| compound | symmetry | case | experiment | theory | remark | result |
|---|---|---|---|---|---|---|
| orthorhombic Cu2CdSnSe4 (copper cadmium tin selenide) | Fmm2 | - | Cu2CdSnSe4 (I-42m): volume 24.26 Å³/atom (diffraction) | r2SCAN | - | mean atomic volume 25 Å³/atom |
| monoclinic W5Cu | C2/m | - | - | PBEsol | - | wavenumber of the lowest-lying optical phonon at the Brillouin zone centre (negative if imaginary) -40.32 cm-1 |
| MgZrSi2O7 | C2 | - | - | MS2 | - | me* 1.25 m₀ |
| rhombohedral Hf2GaC | R3m | under 6 GPa | - | r2SCAN | - | average electron speed at the Fermi level 6.340 10⁵ m/s |
| trigonal TlCdSbBr6 | P312 | - | - | PBEsol | - | Debye temperature from elastic constants 108.3 K |
| Ba3Sr5Ti8O24 | P4/mmm | +3% biaxial strain in the (110) plane | - | PBEsol | doubtful: the cell may not be fully relaxed | computed band gap Eg 1.6 eV |
| tetragonal Nb2MoWS10 | P-4m2 | - | - | r2SCAN | - | mean atomic volume 26 Å³/atom |
| triclinic Pb4H6Cl10Si4 | P-1 | uniaxially strained by -2.4% along [100] | - | B3PW91 | - | computed minimum vertical band gap 3.378 eV |
| tetragonal Ba3NaMg4 | P4/mmm | with the lattice vectors of Ba3SrMg4 | - | HSE06 | - | DOS near EF (about ±0.2 eV) 0.684 states/eV per atom |
| MoCo2Pt | I4/mmm | at 5 GPa | - | r2SCAN | - | mean atomic volume 13 Å³/atom |
| LaAg2Si2 | I4/mmm | - | - | SCAN+rVV10 | - | DOS near EF (about ±0.2 eV) 0.240 states/eV per atom |
| monoclinic ordered SnS0.25Se0.75 | C2/m | uniaxially strained by -2.4% along [001] | - | SCAN | - | E(ε) − E(0) 3.047 meV per atom; uniaxial tensile stress (negative in compression) -1.417 GPa |
| ScMnPt2 | P4/mmm | - | - | PBEsol | - | magnetic moment per atom 1.0 Bohr magnetons per atom |
| trigonal PdNi6Sn4 | P3m1 | - | - | PBEsol | - | DOS near EF (about ±0.4 eV) 0.583 states/eV per atom |
| sulvanite-type NbCu3Te4 | - | - | - | LDA | - | computed minimum vertical band gap 1.362 eV |
| monoclinic Cu8AgAu | P2/m | - | - | PBEsol | - | ΔHf 0.1 eV atom⁻¹ |